ordered Hf0.4Ti0.6N (#166), +1% uniaxial strain along [11-20] by MACE-MPA-0 (machine-learned potential) => energy relative to the unstrained structure 1.129 meV atom⁻¹, uniaxial normal stress (compression negative) 3.453 GPa
intermetallic ThPd (#62), +1.5% biaxial strain in the (001) plane by r²SCAN => volume 25 Å3/atom; vs experimental value: unstrained ThPd (Pnma): volume = 24.25 Å³/atom (diffraction)
Sb2SeTe2, sheet by DFT-LDA => in-plane ⟨Y2D⟩ 63.54 N/m
ScGaAl6N8 (C2/m), -0.75% biaxial strain in the (100) plane by GGA-PBEsol => hole eff. mass (directional harmonic avg.) 0.540 m0, energy relative to the unstrained structure 1.501 meV atom⁻¹, average of the two in-plane principal stresses (tension taken as positive) -3.531 GPa
KMnP (potassium manganese phosphide) (#129), +3% biaxial strain in the (001) plane, other dimensions held by DFT-LDA (remark: not the ground state) => calculated E_gap 0.0 eV
Na2LiS3 (sodium lithium sulfide) (#38) by GGA-PBE => ΔEf -0.8 eV/atom
Na2Co3F8 (sodium cobalt fluoride) (#166) by rev-vdW-DF2 => volume 13 Å3/atom
intermetallic MnFe6Pt2Pd (#99) by GGA-PBEsol => density of electronic states g(E) within roughly 0.2 eV on either side of the Fermi level 0.889 states/eV per atom, DOS spin polarization near EF -13.76 %, largest local magnetic moment (spin contribution) 2.889 μ_B
ordered Sn0.5Si2.5C (#8), -1.5% biaxial strain in the (001) plane by r²SCAN => calculated E_gap 0.0 eV
Ca3Ag3SbPAs (P-6), -1% biaxial strain in the (0001) plane by SevenNet-0 (machine-learned potential) => energy relative to the unstrained structure 1.069 meV atom⁻¹, average of the two in-plane principal stresses (tension taken as positive) -0.775 GPa
Ge2Si (#12), +1% biaxial strain in the (001) plane by PET-MAD-S 1.6 (machine-learned potential) => volume 22 Å3/atom
NbWS2Se2 (#187), +1% biaxial strain in the (0001) plane by GFN1-xTB (tight binding) => density of electronic states g(E) within roughly 0.2 eV on either side of the Fermi level 0.843 states/eV per atom, energy relative to the unstrained structure 1.955 meV atom⁻¹, average of the two in-plane principal stresses (tension taken as positive) 1.680 GPa
ordered AlTa0.5Nb0.5Se4 (#12), on the lattice of V2TaNbSe8 by DFT-LDA => calculated E_gap 0.0 eV
AgBiCl4 (silver bismuth chloride) (#12) by PBE+D4 (remark: doubtful) => hole eff. mass (directional harmonic avg.) 1.968 m0
PbCdTe2O6 (#6) by PBE0@PBE => calculated E_gap 3.3 eV
HfRuN (Pm) by r²SCAN => theoretical density 12.24 g cm⁻³, average distance from each atom to its closest neighbor 2.091 angstrom, lattice constant a 5.323 angstrom, lattice parameter b 3.195 angstrom, lattice parameter c 9.368 angstrom, conventional-cell β 91.22 °
intermetallic Cr2In (#139) by GGA-PBEsol => density of electronic states g(E) within roughly 0.2 eV on either side of the Fermi level 0.907 states/eV per atom, mean Fermi speed 2.843 10⁵ m/s
CaTiO3 (calcium titanium oxide) (#221), on the lattice of SrTiO3 by PET-OMat-S+D3(BJ) (machine-learned potential) => lowest ω_opt(Γ) (< 0 if imaginary) -162.6 cm^-1
Ge2Ga2S5 (#164) by rev-vdW-DF2 => ΔEf -0.5 eV/atom
YSc4N5 (yttrium scandium nitride) (#71), +3% biaxial strain in the (001) plane by PET-OMat-S (machine-learned potential) => volume 13 Å3/atom
Li5SbO (F-43m), on the lattice of Li5BiO by GGA-PBEsol => lowest ω_opt(Γ) (< 0 if imaginary) -77.41 cm^-1
Ca2TiMoO6 (calcium titanium molybdenum oxide) (#123), on the lattice of Ca2TiMnO6 by HSE03 => calculated E_gap 0.0 eV
FeCoC2O6 (R-3) by GGA-PBEsol => density of electronic states g(E) within roughly 0.2 eV on either side of the Fermi level 0.836 states/eV per atom, DOS spin polarization near EF -100 %, largest local magnetic moment (spin contribution) 3.466 μ_B
Cd3Sb2 (cadmium antimonide) (#224) by GGA-PBEsol => lowest ω_opt(Γ) (< 0 if imaginary) -40.66 cm^-1
Sn4S4SeTe3 (Pm) by optB88-vdW => density of electronic states g(E) within roughly 0.4 eV on either side of the Fermi level 0.275 states/eV per atom
ilmenite-type MnGeO3, -3.6% uniaxial strain along [0001] by HSE => calculated E_gap 3.4 eV
PdCoSi (palladium cobalt silicide) (#6) by SevenNet-0 (machine-learned potential) => shear modulus (VRH average) 42.67 GPa, polycrystalline Young's modulus (Hill) 119.0 GPa, polycrystalline Poisson's ratio ν (Hill average) 0.395, aggregate compressional wave velocity VP 5.408 km/s, polycrystalline transverse sound velocity 2.256 km/s, Debye temperature from elastic wave velocities 325.1 K
SrAl2TiO6 (R32), at 6 GPa by vdW-DF => hole eff. mass (directional harmonic avg.) 1.385 m0
intermetallic Co3Ag (#187) by EAM (force field) => volume 13 Å3/atom
Ca2H2ClBr (#99) by PBE+D3(BJ) => static dielectric constant ε0 9
CaSrSn2O6 (P4/mmm) by GGA-PBEsol => theoretical density 5.791 g cm⁻³, lattice parameter c 4.042 angstrom
FeCoB2 (iron cobalt boride) (#119) by DFT-LDA (remark: doubtful: it includes the strain energy of another functional's geometry) => ΔEf -0.5 eV/atom